First-principles data

| formula | symmetry | system | functional | remark | result | measured |
|---|---|---|---|---|---|---|
| CsCl-type MgPd | Pm-3m | +3% uniaxial strain along [001] | AM05 | doubtful | strain energy Es -1.870 meV per atom | - |
| cubic NiCo2Te4 | Fd-3m, no. 227 | - | PBE | - | calculated VBM–CBM gap 0.0 eV | - |
| hexagonal TaMnFe4 | P-6m2, no. 187 | - | PBE | - | E_f -0.1 eV per atom | - |
| wurtzite GaAs | P63mc | on the lattice of AlAs | PBEsol | - | bulk modulus K 66 GPa | unstrained GaAs (zincblende, F-43m): bulk modulus = 75.3 GPa |
| tetragonal BaIn2Si2 | P4mm, no. 99 | - | PBEsol | without LO-TO splitting | ω_max(Γ) 294 cm⁻¹ | - |
| cubic SrPbTi2O6 | Fm-3m, no. 225 | under biaxial strain of +1% in the (001) plane | PBEsol | - | cell volume per atom 12 Å³/atom | - |
| orthorhombic Si7C4Ge3 | Imm2, no. 44 | (001) biaxial strain, ε∥ = +3%, ε⊥ = 0 | GFN1-xTB (tight binding) | - | density of states within about 0.4 eV of the Fermi energy 0.099 states/eV per atom | - |
| Sb2SeTe2 | - | sheet, +2.25% biaxial strain in its plane | HSE06@PBE | doubtful | CBM depth below vacuum 4.7 eV | - |
| trigonal Zr2SeTe3 | P3m1, no. 156 | - | PBE | doubtful: it includes the strain energy of another functional's geometry | E_f -1.0 eV per atom | - |
| monoclinic Cd2V4O9F2 | Cm, no. 8 | - | PBE+U | - | magnetic moment per atom 0.2 Bohr magnetons per atom | - |
| LaNi2P2 | I4/mmm | - | PBE | - | cell volume per atom 16 Å³/atom | volume = 15.47 Å³/atom (diffraction) |
| AgIn3O2 | R-3m | - | MACE-MPA-0 (machine-learned potential) | - | softest optical mode frequency at q = 0 (negative if unstable) -69.12 cm⁻¹ | - |
| marcasite ferrous disulfide | - | -0.8% uniaxial deformation along [001] | PBE | - | a 4.450 angstrom; b-axis length 5.414 angstrom; cell parameter along the c axis 3.363 angstrom; mass density 4.917 g/cm^3; average nearest-neighbor distance 2.228 angstrom; shortest S–X distance (X in the first shell) 2.228 angstrom | FeS2 (marcasite, Pnnm): a = 4.447, b = 5.429, c = 3.385 Å (single crystal, 160 K, Pnnm setting, single-crystal X-ray diffraction, on the paper's own axes); unstrained FeS2 (marcasite, Pnnm): density = 4.9 g/cm³ (mineral specific gravity) |
| LaZn2 | P6/mmm | - | PBEsol | without LO-TO splitting | ω_max(Γ) 168 cm⁻¹ | - |
| monoclinic ZrTi3O8 | Cm, no. 8 | +3% uniaxial deformation along [100], cell otherwise fixed | PBEsol | - | calculated VBM–CBM gap 2.4 eV | - |
| monoclinic B6N5P | Cm, no. 8 | - | GFN1-xTB (tight binding) | - | effective mass of electrons 1.51 m₀ | - |
| tetragonal SnF2 (tin difluoride) | P42/mnm, no. 136 | - | WC | doubtful: it includes the strain energy of another functional's geometry | relative energy E_rel (reference: P41212 structure) 95.90 meV per atom | - |
| trigonal PbSrSb4O12 | P-31m, no. 162 | - | SevenNet-l3i5 (machine-learned potential) | - | modulus of rigidity (Hill average) 42.63 GPa; VRH-averaged elastic modulus E 110.5 GPa; elastic stiffness coefficient c11 204.3 GPa; elastic stiffness coefficient c12 97.08 GPa; elastic stiffness coefficient c13 47.58 GPa; elastic stiffness coefficient c33 98.67 GPa | - |
| parkerite (Ni3Bi2S2) | - | - | r2SCAN | - | density of states within about 0.4 eV of the Fermi energy 0.342 states/eV per atom | - |
| tetragonal RbScCuN2 | P-4m2, no. 115 | +3.6% [100]/[001] shear strain | PBE | - | average nearest-neighbor distance 2.293 angstrom; shortest Sc–X distance (X in the first shell) 2.104 angstrom; maximum first-shell Sc–neighbour separation r_max 2.106 angstrom | - |
| monoclinic HgZn5Te6 | Pm, no. 6 | - | Stillinger-Weber (force field) | - | bulk modulus K 52 GPa | - |
| BiTaO2Se2 | Cmmm | - | optB88-vdW | doubtful: it includes the strain energy of another functional's geometry | E_f -1.3 eV per atom | - |
| tetragonal GeSc2Te4 | I-4m2, no. 119 | - | PET-OMat-S (machine-learned potential) | - | softest optical mode frequency at q = 0 (negative if unstable) -50.14 cm⁻¹ | - |
| rhombohedral Mg2TiGeO6 | R3, no. 146 | under an applied pressure of 5 GPa | r2SCAN | - | hole effective mass (harmonic mean over directions) 1.567 m₀ | - |